Calculated properties

Ni in Fm-3m / PET-OMat-S (machine-learned potential) / volume 10.8 Å³/atom [experiment: volume 10.94 Å³/atom (293 K, diffraction)]
KF in Fm-3m, (110) surface, 11.3 Å film / PBE (remark: doubtful: it includes the strain energy of another functional's geometry) / surface energy γ 0.39 J/m²
manganese iron selenide (MnFe5Se6) in P-3m1, trigonal / LDA / density of electronic states g(E) within roughly 0.4 eV on either side of the Fermi level 1.067 states/eV per atom / spin polarization near EF -2.65 % / largest single-site spin moment (m_max) 2.452 μB
rutile GeO2 in P42/mnm, neutral O vacancy, 24-atom cell / HSE06@PBE / computed largest Eg near the Fermi energy 2.174 eV / computed energy of the lowest unoccupied state relative to the highest occupied state 2.174 eV [experiment: undoped GeO2 (rutile, P42/mnm): band gap 4.68 eV (10 K, optical absorption)]
tantalum molybdenum sulfide (TaMoS4) in P-6m2, hexagonal, niobium on the tantalum site (Nb_Ta), 1 out of 4 / LDA (remark: doubtful) / density of electronic states g(E) within roughly 0.4 eV on either side of the Fermi level 0.343 states/eV per atom
bismuth telluride (Bi2Te3) in R-3m, rhombohedral / PBE+D3(BJ) / length of lattice vector a 4.387 Å / lattice constant c 30.28 Å [experiment: a = 4.38, c = 30.6 Å (tellurobismuthite, natural mineral, trace Se, X-ray powder diffraction)]
theta-Al2O3 (110) surface, 8.6 Å thick film / PBE / ionization potential 6.42 eV
PdNiGeSi (010) surface in P2_1/m, monoclinic, 5.1 Å thick film / PBEsol (remark: doubtful) / density of electronic states g(E) within roughly 0.2 eV on either side of the Fermi level 0.414 states/eV per atom
ordered Sn0.25Si0.25Ge0.5 in R3m, rhombohedral / SevenNet-0 (machine-learned potential) / volume 25.5 Å³/atom
indium gallium aluminum nitride (InGaAlN3) in P3m1, trigonal / PET-OMat-S (machine-learned potential) / formation energy -0.56 eV per atom
WSiC2 in P3m1, trigonal, iron on the tungsten site (Fe_W), 25% Fe-doped / PBEsol / length of lattice vector a 3.070 Å / lattice constant c 5.488 Å / average of the 4 shortest interatomic distances from the doping site 1.938 Å / change in average atomic volume -2.823 %
intermetallic Ag2CuSn (100) surface in Pmn2_1, orthorhombic, 6.9 Å thick film / PET-MAD-S 1.6 (machine-learned potential) / surface energy γ 0.79 J/m²
Hf2CN in P4/mmm, tetragonal / PET-OMAD-S (machine-learned potential) / excess enthalpy over a mechanical mixture of Fm-3m HfN and Fm-3m HfC -77.65 meV per atom
romarchite (SnO), 2D form, number of layers: 2 / revPBE+D3 / ionization potential 4.24 eV [experiment: SnO (P4/nmm): ionisation energy 4.65 eV (film, p-type, measured in air, photoelectron spectroscopy in air)]
manganese antimonide (Mn2Sb) in P4/nmm, tetragonal, (100) slab, 3.9 Å thick film / PBEsol (remark: not the ground state) / surface energy γ 1.32 J/m²
ordered WSe1.25Te0.75 in P3m1, trigonal, antimony on the tellurium site (Sb_Te) (site 2 of 3), 1 out of 9 / PBE+D3(BJ) / ΔE_sub 1.22 eV
intermetallic NiCu2 (110) surface in Fm-3m, cubic, 5.6 Å thick film / r2SCAN+rVV10 / electron work function 4.91 eV
ordered Cd0.5Hg0.5S in Pca2_1, orthorhombic / r2SCAN / volume 25.8 Å³/atom
Al3PAs2 in C222, orthorhombic, neutral interstitial lithium (Li_i), pure-element reservoirs, 24-atom supercell / MACE-MPA-0 (machine-learned potential) / formation enthalpy -0.22 eV
SnSi5Ge6 in Pm, monoclinic / PBE / computed energy band gap 0.27 eV
rocksalt ScN in Fm-3m, cubic / PBEsol / length of lattice vector a 4.465 Å / crystal density 4.399 g/cc / average nearest-neighbour interatomic distance 2.233 Å / separation of the closest pair of atoms 2.233 Å [experiment: a = 4.44 Å (diffraction), density 4.21 g/cm³ (cubic, theoretical (fully dense) density)]
rubidium tin fluoride (Rb2SnF6) in P-3m1, trigonal, (10-10) slab, 5.4 Å thick film / PBE / surface energy γ 0.17 J/m²
ordered InSe0.5S0.5 in R3m, rhombohedral / r2SCAN+rVV10 / electron band mass 0.13 m0
PtSTe in P-3m1, trigonal, antimony on the tellurium site (Sb_Te), 1 out of 8 / rev-vdW-DF2 / density of electronic states g(E) within roughly 0.4 eV on either side of the Fermi level 0.448 states/eV per atom